Q: What does PET-OMat-S (machine-learned potential) give for gray elemental selenium?
A: The volume per atom is 31.0 Å³ per atom.
When it is measured, the volume is 26.10 Å³/atom (diffraction).

Task: estimate the MACE-MPA-0 (machine-learned potential) result for cubic aluminium antimonide ((001) plane strained biaxially by -0.8%).
Answer: volume per atom 29.7 Å³ per atom
When unstrained AlSb (F-43m) is measured, the volume is 28.86 Å³/atom (diffraction).

Task: estimate the MACE-MPA-0 (machine-learned potential) result for M'-type yttrium orthotantalate.
Answer: volume per atom 12.7 Å³ per atom
In the lab, YTaO4 (P2/c) shows a volume of 12.21 Å³/atom (diffraction).

Task: estimate the DFT-r2SCAN result for GeS6SiSn (Cc) ((001) plane strained biaxially by -2%).
Answer: volume per atom 24.0 Å³ per atom

Q: What does EAM (force field) give for TaTi (Cmmm) (-0.8% uniaxial deformation along [100])?
A: The volume per atom is 17.8 Å³ per atom.

Q: What does DFT-PBEsol give for ordered Hf0.25Zr0.75N (C2/m) (+1.2% uniaxial deformation along [100])?
A: The volume per atom is 11.8 Å³ per atom.

Task: estimate the DFT (LDA) result for PtS8Sn3 (P-3m1).
Answer: volume per atom 20.2 Å³ per atom

Q: What does DFT (LDA) give for ordered In0.5Ga0.5P0.75As0.25 (Pmm2) (-2% uniaxial deformation along [100])?
A: The volume per atom is 22.6 Å³ per atom.

Q: What does MACE-MPA-0 (machine-learned potential) give for KS2Y (R-3m) (+1.5% uniaxial deformation along [1-100])?
A: The volume per atom is 26.5 Å³ per atom.
As measured, unstrained KS2Y (R-3m) has a volume of 25.54 Å³/atom (293 K, diffraction).

Task: estimate the DFT-PBE result for Ta2O5 (ditantalum pentoxide) (I4/mmm) (at 6 GPa).
Answer: volume per atom 18.3 Å³ per atom
When Ta2O5 (Pmmm) at ambient pressure is measured, the volume is 12.73 Å³/atom (diffraction).

Task: estimate the DFT-PBEsol result for Fe2OSe (Cmmm).
Answer: volume per atom 13.2 Å³ per atom

Task: estimate the MEAM (force field) result for CoNi (Imma).
Answer: volume per atom 11.0 Å³ per atom

Task: estimate the DFT-PBE result for rock salt hafnium(III) nitride ((001) plane strained biaxially by -0.8%).
Answer: volume per atom 11.5 Å³ per atom
Experiment gives unstrained HfN (Fm-3m) a volume of 11.53 Å³/atom (diffraction).

Q: What does DFT-PBE give for C3Ge2Si5 (I-4m2) (at 4.5 GPa)?
A: The volume per atom is 13.7 Å³ per atom.

Task: estimate the DFT-PBEsol result for ordered Si0.5Ge0.5 (I212121).
Answer: volume per atom 21.3 Å³ per atom

Task: estimate the SevenNet-0+D3(BJ) (machine-learned potential) result for WS2 (tungsten(IV) sulfide) (P63/mmc) ((0001) plane strained biaxially by +1.5%).
Answer: volume per atom 17.8 Å³ per atom
In experiments on unstrained WS2 (P63/mmc), the volume is 17.68 Å³/atom (diffraction).

Q: What does CHGNet 0.3.0 (machine-learned potential) give for ordered Cd0.5Zn0.5In2O4 (F-43m) (at 20 GPa)?
A: The volume per atom is 12.4 Å³ per atom.

Task: estimate the DFT-r2SCAN result for C3HfV4 (P63/mmc).
Answer: volume per atom 11.2 Å³ per atom

Q: What does DFT-PBEsol give for BiSb (bismuth antimonide) (Pm-3m)?
A: The volume per atom is 28.2 Å³ per atom.

Task: estimate the PET-MAD-S 1.6 (machine-learned potential) result for CMoNZr (P3m1) (-3% uniaxial deformation along [0001]).
Answer: volume per atom 11.6 Å³ per atom

Task: estimate the DFT-PBE result for niccolite (nickel monoarsenide) ((10-10) plane strained biaxially by +2%).
Answer: volume per atom 14.9 Å³ per atom
As measured, unstrained NiAs (P63/mmc) has a volume of 14.07 Å³/atom (diffraction).

Q: What does PET-OMAD-S (machine-learned potential) give for CSiSn (Cm)?
A: The volume per atom is 16.6 Å³ per atom.

Task: estimate the PET-MAD-S 1.6 (machine-learned potential) result for HfWO4 (Cmmm) (-2% uniaxial strain along [001]).
Answer: volume per atom 11.9 Å³ per atom

Task: estimate the PET-OMat-S+D3(BJ) (machine-learned potential) result for BaI3K (Pnma).
Answer: volume per atom 47.5 Å³ per atom